Simulation summary

| compound | space group | functional | ΔE_f [eV per atom] | experiment |
|---|---|---|---|---|
| Tl2ZnO2 | C2/c | r2SCAN meta-GGA | -0.92 | - |
| ZrNbTe4 | P2/m | r2SCAN+D4 | -0.76 | - |
| KAgZnSiO4 | Pc | HSE06 hybrid DFT | -1.83 | - |
| Cs2Sr3Ti4O11F2 | Fmm2 | r2SCAN meta-GGA | -3.31 | - |
| Sr4Be2Sb2S3 | P-3m1 | r2SCAN+rVV10 | -1.54 | - |
| MgZnSnIrSbO8 | P2_12_12_1 | HSE06 hybrid DFT | -1.52 | - |
| Hf3Pd5In | P4/nmm | r2SCAN meta-GGA | -0.72 | - |
| Cd2Sb2AsI | C2/c | r2SCAN+rVV10 | -0.24 | - |
| GdSn2NbV8O28 | P-1 | r2SCAN meta-GGA | -2.53 | - |
| zinc diphosphide | P4_12_12 | r2SCAN meta-GGA | -0.33 | formation enthalpy -101.7 kJ/mol (tetragonal, 298 K) |
| Pt3AsTe2 | Cmcm | r2SCAN meta-GGA | -0.20 | - |
| Rb2ZnBe2Te4 | Ibam | r2SCAN+rVV10 | -0.76 | - |
| CsCl-type zirconium cobalt | - | r2SCAN meta-GGA | -0.32 | formation enthalpy -71.6 kJ/mol (298 K, direct synthesis calorimetry) |
| Bi2GaZrVO9 | Cm | r2SCAN+rVV10 | -2.28 | - |
| Zn3SeO4F4 | P2/m | r2SCAN+rVV10 | -1.73 | - |
| Ba2CaSnTe4 | R-3m | r2SCAN meta-GGA | -1.56 | - |